According to DFT-r2SCAN, Cs3NaAu2Sb2 (Pm) has a mean electron mass of 0.47 m_e.
According to DFT-PBEsol, Ga2Al5P7 (R3m) has a calculated smallest direct gap of 1.960 eV.
According to MVS, Hf5VC6 (C2/m) has a density of states within about 0.4 eV of the Fermi level of 0.246 states/eV per atom.
At the HISS level, PbSi4O9 (C2) shows a volume of 11.0 Å³/atom.
Experimentally, LaBi2O4Cl (P21/c) has a band gap of 2.79 eV (powder, optical absorption edge). At the TASK level, LaBi2O4Cl (P4/mmm) shows a calculated smallest direct gap of 2.804 eV.
According to r2SCAN+D3(BJ), V3SSe5 (Cm) has a mean distance from the V site to its 6 nearest neighbours of 2.466 Å.
According to DFT-r2SCAN, YCuF6 (R-3) has a volume of 13.5 Å³/atom.
According to DFT-PBEsol, ZnHg4SeTe4 (Imm2) has an energy of formation of -0.19 eV/atom.
According to BEEF-vdW, Sr2Mn4Si3Ge (Amm2) (at 2 GPa) has a net moment of 0.77 μB/atom.
According to DFT-HSE06, YSiGe (P63/mmc) (remark: doubtful: it includes the strain energy of another functional's geometry) has an energy relative to the P6/mmm order of 5.572 meV/atom.
According to DFT-PBEsol, Pb3CdS4 (P-43m) has an onset of strong absorption (10 per μm) of 1.980 eV, a reflectance at 589 nm of 31.27 %, a refractive index at 589 nm of 3.371, an extinction coefficient at 589 nm of 0.716, a refractive index at 193 nm of 1.238 and an extinction coefficient at 193 nm of 1.878.
At the evGW0@PBEsol level, Ba2GeSe2S2 (P21/m) shows a calculated smallest direct gap of 3.342 eV.
As measured, unstrained MgSe (zinc blende, F-43m) has a band gap of 4.05 eV (300 K). At the MN15 level, wurtzite MgSe (-1.5% axial strain in the [11-20] direction) shows a calculated band gap of 4.74 eV.
At the HSE12s+SOC level, Ta3W (Immm) (under +1.8% shear between [100] and [010]) shows a calculated band gap of 0.00 eV.
According to rVV10, C2H4N2NiO4 (P21/c) (remark: not the ground state) has a density of 2.325 g/cm³, a mean distance to the nearest neighbour of 1.230 Å, a lattice constant a of 7.755 Å, a lattice constant b of 11.01 Å, a lattice constant c of 6.615 Å and a β of the conventional cell of 115.2 °.
At the DFT-PBEsol level, CaCd2S3 (C2/m) shows a volume of 20.6 Å³/atom.
According to MACE-MPA-0 (machine-learned potential), Ag2InGaSeTe3 (Cm) (Cm configuration, 50% heteroatomic pairs) has a volume of 31.9 Å³/atom.
At the DFT-PBEsol level, TiAl3-type Pd3In (remark: doubtful: two programs disagree under PBEsol) shows a refractive index at 193 nm of 1.454.
Measurements on N2 (Pa-3) find an optical gap of 8.5 eV (film, 6 K, VUV absorption). According to evGW@r2SCAN, N (P63/mmc) has a calculated smallest direct gap of 15.26 eV.
According to DFT-PBEsol, CuIn3P2Te2 (P-4m2) has a volume of 27.5 Å³/atom.
According to MACE-MPA-0 (machine-learned potential), V6RuPd (Pm-3) has a longitudinal speed of sound in a polycrystal of 6.005 km/s, a transverse speed of sound in a polycrystal of 3.063 km/s and an elastic Debye temperature of 429.2 K.
At the r2SCAN+D3(BJ) level, C10H10I4N2Zn (P21/c) shows a volume of 15.8 Å³/atom.
According to DFT-r2SCAN, Ru2Sn3Pb (Fmm2) has an energy of formation of 0.00 eV/atom.
At the DFT-PBEsol level, BaAg2GeSi (I4mm) shows a density of 7.022 g/cm³, a mean distance to the nearest neighbour of 2.710 Å, a lattice constant a of 4.527 Å, a lattice constant c of 10.47 Å and a mean distance from the Ba site to its 16 nearest neighbours of 3.445 Å.